Simulation summary

At the r²SCAN level, monoclinic PbS [No. 11] (at p = 1.5 GPa) (remark: doubtful) shows a total (electronic + ionic) dielectric constant of 33. Experiment gives PbS (Fm-3m) at ambient pressure a static permittivity of 175 (Lyddane-Sachs-Teller relation with measured phonon frequencies). According to r2SCAN+D3(BJ), cubic SiN2 [No. 205] (+1% axial strain in the [111] direction) has a total (electronic + ionic) dielectric constant of 11.